First-principles data

When VMnFeIn (F-43m) is calculated with MACE-MPA-0 (machine-learned potential), the heat of formation is 0.08 eV per atom.

We ran HSE06 on ordered AlP0.2Sb0.8 (I-4) (at p = 3 GPa) and found that its calculated band gap is 1.70 eV.

We ran rVV10 on C16H8F6O6S2 (P-1) (at p = 6 GPa) (remark: doubtful: the cell isn't fully relaxed) and found that its cell volume per atom is 9.1 Å³ per atom. When C16H8F6O6S2 (P-1) at ambient pressure is measured, the volume is 11.34 Å³/atom (100 K, diffraction).

We ran optB86b-vdW on CrRuTe (Cmcm) (at p = 4 GPa) and found that its electronic density of states near the Fermi level (within about 0.2 eV) is 1.079 states/eV per atom.

We ran LDA on L21 VNi2Al and found that its calculated band gap is 0.00 eV. Experimentally, VNi2Al (Fm-3m) has a band gap of 0 eV (Heusler, a metal, no gap).

We ran PBEsol on RuCo6Ni (P4/mmm) and found that its electronic density of states near the Fermi level (within about 0.2 eV) is 1.373 states/eV per atom, its spin polarization near the Fermi level is -23.67 %, its modulus of rigidity (Hill average) is 136.1 GPa, its VRH Young's modulus is 344.5 GPa, its C11 is 364.0 GPa and its C12 is 186.6 GPa.

When hexagonal-diamond Ge (P63/mmc) is calculated with PBEsol, the modulus of rigidity (Hill average) is 46.44 GPa, the VRH Young's modulus is 113.0 GPa, the C11 is 133.4 GPa, the C12 is 37.41 GPa, the C13 is 24.93 GPa and the C33 is 155.5 GPa. When Ge (Fd-3m) is measured, the shear modulus is 54.6 GPa and the Young's modulus is 131.7 GPa (298 K).

When Pt2Au3 (R-3m) (at p = 2 GPa) is calculated with rMS-RPBEl, the electronic density of states near the Fermi level (within about 0.2 eV) is 0.445 states/eV per atom.

When hexagonal tripotassium bismuthide (P63/mmc) (at p = 1 GPa) is calculated with LDA, the frequency of the lowest Γ-point optical mode (negative values denote imaginary frequencies) is 30.68 cm^-1.

When YAuTe2 (P-3m1) is calculated with PET-OMat-S+D3(BJ) (machine-learned potential), the cell volume per atom is 27.0 Å³ per atom.

We ran PBEsol+D3 on MgHgSn2P4 (I-4) and found that its heat of formation is -0.19 eV per atom.

When La2MoO6 (I-42m) is calculated with WC (remark: doubtful), the hole conductivity effective mass (directional harmonic mean) is 2.177 m_0.

We ran PBEsol on YAl2N3 (Amm2) and found that its electron effective mass m* is 0.21 m_0.

We ran PBEsol+D3 on MgAgAlSe3 (Cm) and found that its calculated band gap is 0.86 eV.

When Sc3VC2P2 (P-3m1) is calculated with HSEsol, the electronic density of states near the Fermi level (within about 0.4 eV) is 0.305 states/eV per atom.

We ran r2SCAN on InGa2BN4 (R3m) and found that its calculated density is 6.046 g cm⁻³, its mean nearest-neighbor separation is 1.820 Å, its lattice parameter along the a axis is 3.136 Å, its cell parameter along the c axis is 31.06 Å and its d_avg (N site to first-shell neighbours) is 1.932 Å.

When BiSH (P3m1) (at the lattice parameters of BiSF) is calculated with r2SCAN+D3(BJ), the mean nearest-neighbor separation is 2.504 Å and the mean distance d_avg of the 3 nearest atoms from the H site is 2.374 Å.

When InSiO3 (P-31m) (uniaxial [1-100] strain of -3%) is calculated with PBEsol, the electron effective mass m* is 0.32 m_0.

We ran PBEsol on MnBiO4 (I41/amd) (FM configuration) and found that its magnetic moment is 0.33 μB per atom.

We ran DD-r2SCANH on ordered Hg0.25Cd0.75S (R3m) (at the lattice parameters of HgZn3S4) and found that its calculated direct gap Eg,dir is 2.068 eV.

We ran LDA on CaAu4P2 (Cmmm) and found that its electronic density of states near the Fermi level (within about 0.2 eV) is 0.223 states/eV per atom.

When LaSeF (P63/mmc) is calculated with HSE06@PBE, the calculated direct gap Eg,dir is 2.809 eV. Measurements on it find a band gap of 2.81 eV (powder, diffuse reflectance).

We ran r2SCAN+D4 on C5H12N2S (P21/c) and found that its calculated direct gap Eg,dir is 4.257 eV.

When ordered Mg0.5Hg0.5GeAs2 (I-4) is calculated with MACE-MPA-0 (machine-learned potential), the cell volume per atom is 26.1 Å³ per atom.

We ran PBEsol on Cu2ZnSiTe2Se2 (Fmm2) (at 8 GPa) and found that its cell volume per atom is 21.2 Å³ per atom.

When TaCo (Pm-3m) is calculated with HISS (remark: not the ground state), the calculated band gap is 0.00 eV.

When ZrPdAuIn (F-43m) is calculated with optB88-vdW, the cell volume per atom is 18.9 Å³ per atom.

We ran BEEF-vdW on Cr4Al2SiC (P-6m2) and found that its magnetic moment is 0.28 μB per atom.

When In3Ga3P2As4 (P3m1) is calculated with PBEsol, the cell volume per atom is 24.5 Å³ per atom.

When ordered ScSbSe1.5Te1.5 (Pm) (at p = 1 GPa) is calculated with LDA, the calculated direct gap Eg,dir is 0.472 eV.

When Hf2ZrNbS8 (P3m1) (+1.6% strain along [1-100], no Poisson relaxation) is calculated with optB88-vdW, the electronic density of states near the Fermi level (within about 0.4 eV) is 0.240 states/eV per atom.

We ran PBEsol on CoPt (Pnma) and found that its heat of formation is -0.05 eV per atom. As measured, CoPt (P4/mmm) has a formation enthalpy of -26.8 kJ/mol (ordered).